Simulation summary

Nb₄AuGaC₂ in P-6m2 / DFT-PBEsol / volume: 14.4 Å³/atom
CdZn₃W₄O₁₆ in P2 / DFT-PBEsol / bulk modulus: 147 GPa
CIN in R3m, P = 2 GPa / HSE06+D3 (remark: without LO-TO splitting) / highest zone-center phonon frequency: 2311 cm-1; vs experiment: CIN (R3m) at ambient pressure: highest zone-centre phonon 2172 cm⁻¹ (78 K, Raman)
LaScP2 in P4/mmm / HSE12s / calculated band gap: 0.00 eV